DFT results

| compound | symmetry | case | functional | remark | result | expt. |
|---|---|---|---|---|---|---|
| vacancy-ordered double perovskite WRb2Cl6 | Fm-3m, #225 | - | revPBE | - | volume per atom 32.1 Å³/atom | volume = 27.42 Å³/atom (293 K, diffraction) |
| FeMnAs2O6 | Cm, #8 | +0.5% biaxial strain in the (001) plane | GGA-PBE | - | calculated band gap 0.00 eV | - |
| Pd5Ca | P6/mmm, #191 | +1.6% biaxial strain in the (0001) plane | r²SCAN | - | near-Fermi-level density of states (DOS, window half-width ≈ 0.2 eV) 0.840 states/eV per atom; strain energy Es 5.426 meV per atom; average in-plane stress (σxx + σyy)/2 (tensile > 0) 2.990 GPa | - |
| TaTiN2 | P4/mmm, #123 | - | LAK | - | near-Fermi-level density of states (DOS, window half-width ≈ 0.2 eV) 0.449 states/eV per atom; average Fermi velocity 8.085 10⁵ m/s | - |
| CuAg2Br3 | P-3m1, #164 | - | AM05 | doubtful: it includes the strain energy of another functional's geometry | formation energy from the elements -0.19 eV per atom | - |
| CoCs2Se2 | Ibam, #72 | +0.8% biaxial strain in the (100) plane | PET-OMat-S (machine-learned potential) | not the ground state | volume per atom 36.2 Å³/atom | - |
| Pd2Ge | P63/mmc, #194 | - | GGA-PBE | - | near-Fermi-level density of states (DOS, window half-width ≈ 0.2 eV) 0.508 states/eV per atom | - |
| MoSeTe | - | sheet, +2.4% biaxial strain in its plane | GGA-PBEsol | - | electron affinity (EA) 4.09 eV | - |